PET-OMat-S (machine-learned potential) gives MnCaSiCO6 (R3, #146) a G_VRH of 25.60 GPa, an E_VRH of 69.11 GPa, a largest normal-mode wavenumber at the simulation cell's Brillouin-zone center of 1334 cm⁻¹, a mixing energy relative to CaMnC2O6 and CaMnSi2O6 in the R-3 structure of 30.97 meV atom⁻¹, an isotropic Poisson ratio (VRH) of 0.350 and a vL (polycrystal) of 6.018 km/s. PBEsol gives Ag2K2Rb2AsP (Pm, #6) a G_VRH of 10.92 GPa, an E_VRH of 28.19 GPa, a largest normal-mode wavenumber at the simulation cell's Brillouin-zone center of 293.8 cm⁻¹, a mixing energy relative to RbKAgP and RbKAgAs in the P21/m structure of 0.640 meV atom⁻¹, an isotropic Poisson ratio (VRH) of 0.291 and a vL (polycrystal) of 3.041 km/s. SevenNet-0 (machine-learned potential) predicts that PtY2Te (R-3m, #166) has a G_VRH of 24.52 GPa, an E_VRH of 65.67 GPa, a C11 of 93.24 GPa, a C12 of 46.83 GPa, a C13 of 57.59 GPa and a C33 of 107.6 GPa. PET-OMAD-S (machine-learned potential) gives FeB-type LaSi (Pnma, #62) a G_VRH of 31.83 GPa, an E_VRH of 82.29 GPa, an isotropic Poisson ratio (VRH) of 0.293, a vL (polycrystal) of 4.406 km/s, an aggregate shear-wave velocity VS of 2.385 km/s and an elastic Debye temperature θD of 271.8 K. When it is measured, the Debye temperature is 317 K (ceramic, calorimetric, heat capacity).